Calculated properties

Compound  Symmetry  System  Theory  Remark  Result  observed
In2Ga5As2Sb5  P1  Si substituting for Ga (site 2 of 5), 1 in 10  PBEsol  -  calculated occupied-unoccupied gap 0.000 eV  -
Pt4SnS7Se3  P3m1, trigonal  Al on the Pt site (Al_{Pt}) (site 3 of 4), 1 in every 12 substituted  rev-vdW-DF2  -  electronic density of states near the Fermi level (within about 0.4 eV) 0.169 states/eV per atom  -
Bi4Y5S (001) surface  I4/m, tetragonal  film 12.3 angstroms in thickness  PET-OMAD-S (machine-learned potential)  -  surface energy per unit area 0.50 J m-2  -
Al4ZnNi  Fddd, orthorhombic  Si on the Al site (Si_{Al}), 1 in every 16 substituted  HISS  -  electronic density of states near the Fermi level (within about 0.4 eV) 0.225 states/eV per atom  -
Sn2Pd2Y (100) surface  P4/nmm, tetragonal  film 4.4 angstroms in thickness  SG4  -  work function Φ 3.88 eV  -
Ti2HfN3  P-1, triclinic  -  HISS  -  electronic density of states near the Fermi level (within about 0.4 eV) 0.324 states/eV per atom  -
Cu2BeBr4  I-42m, tetragonal  -  HSE06  -  volume 24.8 A^3/atom  -
InAlBaPo4  I222, orthorhombic  -  HSE06  doubtful: it includes the strain energy of another functional's geometry  BaAl2Po4–BaIn2Po4 mixing energy (I422 endmembers as reference) 2.378 meV atom⁻¹  -
AlPtMnTi  F-43m, cubic  -  DD-r²SCANH  -  calculated largest eigenvalue gap in the neighborhood of the Fermi level 0.676 eV; calculated occupied-unoccupied gap 0.676 eV  -
WTiC2  Pmm2  Zr substituting for Ti, 1 in 8  PBEsol  -  electronic density of states near the Fermi level (within about 0.4 eV) 0.732 states/eV per atom  -
Cu2O (110) surface  Cmcm, orthorhombic  film 13.1 angstroms in thickness  HSE06  -  calculated Eg^dir 2.011 eV  bulk Cu2O (cuprite, Pn-3m): band gap = 2.17 eV
Sn4Co (100) surface  P4/nbm, tetragonal  film 6.2 angstroms in thickness  r²SCAN+rVV10  -  electronic density of states near the Fermi level (within about 0.2 eV) 0.242 states/eV per atom; spin polarisation in the vicinity of the Fermi level 8.08 %; maximum site-projected spin moment 1.047 Bohr magnetons  -
ZnPt2Fe (110) surface  P4/mmm, tetragonal  film 3.9 angstroms in thickness  WC  -  net magnetization 0.85 μB/atom  -
ordered Al0.5Ga0.5Te  Cm, monoclinic  -  HSE06+D3(BJ)  -  ΔEf -0.40 eV per atom  -
cubic PdSe2  -  Ga on the Pd site (Ga_{Pd}), 1 in every 8 substituted  HSE06  doubtful: it includes the strain energy of another functional's geometry  substitution energy E_sub 0.20 eV  -
TaGaBaO5  C2/c, monoclinic  Pb on the Ga site (Pb_{Ga}), 1 in every 4 substituted  r²SCAN0  -  calculated occupied-unoccupied gap 2.037 eV; net spin magnetic moment per cell 1 Bohr magnetons; maximum site-projected spin moment 0.185 Bohr magnetons  -